Calculated properties

With r²SCAN, we obtain for trigonal In2AlP2Sb [P3m1] a near-Fermi-level density of states (DOS, window half-width ≈ 0.2 eV) of 0.025 states/eV per atom.

Calculations on trigonal intermetallic CaIn2Ga2 [P-3m1] with SCAN yield a near-Fermi-level density of states (DOS, window half-width ≈ 0.2 eV) of 0.322 states/eV per atom.

With r²SCAN, we obtain for rhombohedral intermetallic Sc2Mn3Ir [R-3m] (remark: doubtful: it relaxed to a cell whose proportions differ from the given one's by over 8%) a near-Fermi-level density of states (DOS, window half-width ≈ 0.2 eV) of 1.231 states/eV per atom, a DOS spin polarization near E_F of -43.74 %, an isotropic shear modulus μ (Hill approximation) of 53.59 GPa, an isotropic Young's modulus in the Voigt–Reuss–Hill (VRH) scheme of 132.2 GPa, a single-crystal elastic constant C11 of 149.7 GPa and a single-crystal elastic constant C12 of 54.26 GPa.

With r²SCAN, we obtain for NiW3B4 [Cm] a near-Fermi-level density of states (DOS, window half-width ≈ 0.2 eV) of 0.340 states/eV per atom.

Calculations on tetragonal titanium cobalt silicide TiCoSi [P4/nmm] (at 5 gigapascals) with r²SCAN yield a near-Fermi-level density of states (DOS, window half-width ≈ 0.2 eV) of 0.728 states/eV per atom.

With GGA-PBEsol, we obtain for monoclinic intermetallic Co2PdNi2 [C2/m] a near-Fermi-level density of states (DOS, window half-width ≈ 0.2 eV) of 1.143 states/eV per atom, a DOS spin polarization near E_F of -72.69 %, an isotropic shear modulus μ (Hill approximation) of 99.18 GPa, an isotropic Young's modulus in the Voigt–Reuss–Hill (VRH) scheme of 259.2 GPa, a maximum site-projected spin moment of 1.790 μ_B and a ν (Hill average) of 0.307.

Calculations on CsCl-type RhIn ((001)-plane biaxial strain: -3%, cell clamped out of plane) with WC yield a near-Fermi-level density of states (DOS, window half-width ≈ 0.2 eV) of 0.445 states/eV per atom and an average band velocity magnitude at E_F of 5.045 10⁵ m/s.

With HSE, we obtain for rhombohedral calcium rhodium arsenide Ca2Rh3As [R-3m] a near-Fermi-level density of states (DOS, window half-width ≈ 0.2 eV) of 0.377 states/eV per atom.

Calculations on tetragonal intermetallic Ti2MoAl [P4/mmm] with GGA-PBEsol yield a near-Fermi-level density of states (DOS, window half-width ≈ 0.2 eV) of 0.660 states/eV per atom, an average band velocity magnitude at E_F of 3.559 10⁵ m/s, an isotropic shear modulus μ (Hill approximation) of 61.93 GPa, an isotropic Young's modulus in the Voigt–Reuss–Hill (VRH) scheme of 162.8 GPa, a single-crystal elastic constant C11 of 241.1 GPa and a single-crystal elastic constant C12 of 113.1 GPa.

With GGA-PBEsol, we obtain for tetragonal intermetallic Ca3Hg2Ga [P4/mmm] (constrained to the Ca3Ag2Ga lattice) a near-Fermi-level density of states (DOS, window half-width ≈ 0.2 eV) of 0.487 states/eV per atom.

With DFT-LDA, we obtain for cubic iron germanide Fe3Ge [Pm-3m] (ε_biax = -0.8% in the (001) plane) a near-Fermi-level density of states (DOS, window half-width ≈ 0.2 eV) of 0.938 states/eV per atom, an average band velocity magnitude at E_F of 2.096 10⁵ m/s, a DOS spin polarization near E_F of -67.50 % and a maximum site-projected spin moment of 2.128 μ_B. Experimentally, unstrained Fe3Ge (Pm-3m) has an ordered moment of 2.2 μB (for Fe, by magnetisation measurements).

With HISS+SOC, we obtain for monoclinic Ti4PAsBiSb [P2/m] (ε_biax = -3% in the (001) plane) a near-Fermi-level density of states (DOS, window half-width ≈ 0.2 eV) of 0.386 states/eV per atom, an E_strain of 20.39 meV/atom and a mean biaxial stress (tension positive) of -5.771 GPa.

With rMS-RPBEl, we obtain for rutile ruthenium dioxide (strained +1.12% in shear between [100] and [001]) a near-Fermi-level density of states (DOS, window half-width ≈ 0.2 eV) of 0.505 states/eV per atom, an E_strain of 0.496 meV/atom and a shearing stress of 1.328 GPa.

Calculations on monoclinic W2VC2Si [Cm] with DFT-LDA yield a near-Fermi-level density of states (DOS, window half-width ≈ 0.2 eV) of 0.546 states/eV per atom.

With OFR2, we obtain for tetragonal intermetallic MgY2Rh [P4/mmm] a near-Fermi-level density of states (DOS, window half-width ≈ 0.2 eV) of 0.796 states/eV per atom.

Calculations on L12 AlCu3 (at 3 gigapascals) with DFT-LDA yield a near-Fermi-level density of states (DOS, window half-width ≈ 0.2 eV) of 0.287 states/eV per atom and an average band velocity magnitude at E_F of 11.00 10⁵ m/s.

Calculations on orthorhombic intermetallic ScZrZn2 [Amm2] with DFT-LDA yield a near-Fermi-level density of states (DOS, window half-width ≈ 0.2 eV) of 0.982 states/eV per atom and an average band velocity magnitude at E_F of 2.323 10⁵ m/s.

Calculations on SrZn2MgGa [I4mm] with HSEsol yield a near-Fermi-level density of states (DOS, window half-width ≈ 0.2 eV) of 0.382 states/eV per atom.

Calculations on WC-type hafnium monosulfide (ε_biax = +2.4% in the (11-20) plane) with r²SCAN yield a near-Fermi-level density of states (DOS, window half-width ≈ 0.2 eV) of 0.056 states/eV per atom, an E_strain of 18.08 meV/atom and a mean biaxial stress (tension positive) of 6.970 GPa.

Calculations on trigonal strontium magnesium zinc germanide SrMgZn2Ge2 [P-3m1] ((0001)-plane biaxial strain: -2.4%, cell clamped out of plane) with r2SCAN+rVV10 yield a near-Fermi-level density of states (DOS, window half-width ≈ 0.2 eV) of 0.110 states/eV per atom, an E_strain of 15.31 meV/atom and a mean biaxial stress (tension positive) of -5.299 GPa.

With DFT-LDA, we obtain for orthorhombic intermetallic CoPdNi4 [Cmmm] a near-Fermi-level density of states (DOS, window half-width ≈ 0.2 eV) of 1.483 states/eV per atom, a DOS spin polarization near E_F of -79.40 % and a maximum site-projected spin moment of 1.788 μ_B.

Calculations on hexagonal strontium iridium boride SrIr3B2 [P6/mmm] with BLYP yield a near-Fermi-level density of states (DOS, window half-width ≈ 0.2 eV) of 0.169 states/eV per atom.

Calculations on CdSn2Se2Te [P3m1] (-3% biaxial strain in the (0001) plane) with HSE yield a near-Fermi-level density of states (DOS, window half-width ≈ 0.2 eV) of 0.035 states/eV per atom, an E_strain of 12.75 meV/atom and a mean biaxial stress (tension positive) of -2.468 GPa.

With GGA-PBEsol, we obtain for Ta2AuZn [P4/mmm] a near-Fermi-level density of states (DOS, window half-width ≈ 0.2 eV) of 0.562 states/eV per atom, an average band velocity magnitude at E_F of 5.439 10⁵ m/s, an isotropic shear modulus μ (Hill approximation) of 80.17 GPa, an isotropic Young's modulus in the Voigt–Reuss–Hill (VRH) scheme of 211.4 GPa, a single-crystal elastic constant C11 of 312.7 GPa and a single-crystal elastic constant C12 of 108.2 GPa.